First-principles data

At the DFT-r2SCAN level, NaAg2 in Fd-3m, cubic (remark: doubtful: it includes the strain energy of another functional's geometry) shows a ΔEf of -0.08 eV atom⁻¹.

According to DFT-PBE, VNbCS in R3m, rhombohedral has a ΔEf of -0.75 eV atom⁻¹.

According to DFT-PBEsol, SrMgO2 in P4/mmm, tetragonal has a bulk modulus B of 112 GPa.

At the PET-MAD-S 1.6 (machine-learned potential) level, GaAl2NP2 in P3m1, trigonal shows an isotropic shear modulus μ (Hill approximation) of 57.52 GPa, an E_Hill of 144.7 GPa, an elastic stiffness coefficient c11 of 169.0 GPa, an elastic stiffness coefficient c12 of 53.69 GPa, an elastic stiffness coefficient c13 of 55.37 GPa and an elastic stiffness coefficient c33 of 241.5 GPa.

According to DFT-PBE, WMoGeSi3 in P4mm, tetragonal has an average volume per atom of 14.1 Å³ per atom.

According to DFT-r2SCAN, Zr3TiN4 in Pm-3m, cubic has an average volume per atom of 11.5 Å³ per atom.

According to AM05, PtS in P42/mmc (-3% biaxial strain in the (001) plane, other dimensions held) has an E_strain of 29.64 meV per atom and a mean in-plane stress (negative in compression) of -9.181 GPa.

According to DFT (LDA), rock-salt ZrC in Fm-3m has an average DOS within approximately ±0.2 eV of the Fermi level of 0.150 states/eV per atom and an avg. Fermi velocity vF of 5.638 10⁵ m/s.

According to B3PW91, gallium antimonide-I (under an applied pressure of 4 GPa) has a calculated Eg of 1.52 eV. Experimentally, GaSb (zinc blende, F-43m) at ambient pressure has a band gap of 0.72 eV (300 K, optical absorption).

According to PBE0, In4P3As in P-43m, cubic has a calculated Eg of 1.68 eV.

According to DFT-PBEsol, BaCu2S2 in I4/mmm has an average volume per atom of 18.3 Å³ per atom. Experiment gives BaCu2S2 (Pnma) a volume of 19.67 Å³/atom (diffraction).

At the DFT-PBE level, O1-lithium titanium disulfide shows a bulk resistivity × MFP, basal plane of 10.64 10⁻¹⁶ Ω m² and a ρ × λ parallel to the c axis of 66.66 10⁻¹⁶ Ω m².